Computed values

* KBaBAs<sub>2</sub>O<sub>8</sub> in Cc: HSE06 calculated smallest direct gap 6.16 eV, calculated band gap with SOC 6.13 eV
* nickel germanate (Ni<sub>2</sub>GeO<sub>4</sub>) in Fd-3m: r²SCAN+U with independent particles and r²SCAN+U's gap, where absorption reaches 1 per μm (remark: 0.94 eV above the gap) photon energy at which the absorption coefficient reaches 1 μm⁻¹ 3.76 eV
* WMo3 in Pm-3n: r²SCAN crystallographic density D<sub>x</sub> 12.28 g/cm^3, formation energy with respect to competing phases 105 meV atom⁻¹, cohesive energy 6.11 eV atom⁻¹, density of states at the Fermi level 0.45 per eV per atom
* La2CoO4 in P42/ncm: r²SCAN+U crystallographic density D<sub>x</sub> 6.81 g/cm^3, formation energy with respect to competing phases 12 meV atom⁻¹
* PbZrO4 in I41/a: r²SCAN with the gap of HSE06, with independent particles k (film, λ = 532 nm) 0.00, real part of the film's complex refractive index at 532 nm 2.48
* AgMg<sub>2</sub>AlTe<sub>4</sub> in I-4, temperature: 300: r²SCAN κ<sub>ph</sub> ∥ c (300 K, BTE, r2SCAN) 2.69 W m-1 K-1
* CuTaO<sub>3</sub> in C2/m: perturbation theory (r²SCAN+U) electronic dielectric constant supplied to AMSET 4.6
* CuAu-I ordered InGaAs<sub>2</sub> in P-4m2, (112) face: r²SCAN+rVV10 γ<sub>surf</sub> 0.74 J m⁻²
* BaTeSe<sub>2</sub> in Pm: r²SCAN formation energy from the elements -1.21 eV atom⁻¹
* calcium nickel nitride (CaNiN) in P4<sub>2</sub>/mmc: r²SCAN atomic volume 14.6 Å³ per atom; vs measured: volume 14.98 Å³/atom (diffraction)
* barium monogermanide (BaGe) in Cmcm: r²SCAN formation energy from the elements -0.72 eV atom⁻¹
* Y<sub>3</sub>GaC in Pm-3m: r²SCAN bulk modulus K 84 GPa
* Li<sub>2</sub>SiSe<sub>3</sub> in Cmc2<sub>1</sub>: r²SCAN, of the electrons alone, at long wavelengths double refraction 0.128, refractive index n 2.176
* filled skutterudite LaFe4As12 in Im-3: r²SCAN magnetic moment per atom 0.06 μ_B/atom; vs measured: saturation moment per atom 0.0071 μB (filled skutterudite, polycrystal)
* Fe4Ir in R-3m: r²SCAN+rVV10 crystallographic density D<sub>x</sub> 11.14 g/cm^3, formation energy with respect to competing phases 5 meV atom⁻¹, cohesive energy 5.59 eV atom⁻¹, density of states at the Fermi level 0.36 per eV per atom
* Zn2TlSb2 in I4cm, (101) surface: r²SCAN γ<sub>surf</sub> 0.39 J m⁻²